[PBE0@PBE] CsRbPdC₂ [P3m1]: calculated band gap Eg = 3.35 eV
[DFT-PBEsol] GeSiC₂ [P4̄m2]: unit cell dimension a = 3.155 Å, c-axis lattice parameter = 4.452 Å, density = 4.673 g/cm3, ⟨dNN⟩ = 1.914 Å, shortest Ge–X distance (X in the first shell) = 1.966 Å, distance from germanium to the furthest atom in its first coordination sphere = 1.966 Å
[DFT-PBEsol] rock-salt HfN [Fm-3m], at 1.5 GPa: density of states within about 0.2 eV of the Fermi energy = 0.301 states/eV per atom, average Fermi velocity = 11.00 10⁵ m/s, unscreened plasma energy averaged over polarisation directions = 9.354 eV, direction-averaged ρλ = 6.484 10⁻¹⁶ Ω m²; vs measured: HfN (Fm-3m): plasma energy 8.09 eV (film, 295 K, Drude-Lorentz fit to published optical spectra)
[DFT-PBEsol] fcc copper: density = 9.347 g/cm3, ⟨dNN⟩ = 2.518 Å, unit cell dimension a = 3.561 Å, mean distance between the copper site and the 12 closest atoms = 2.518 Å; vs measured: density 8.96 g/cm³ (cubic, 298 K), a = 3.61 Å (fcc, 298 K)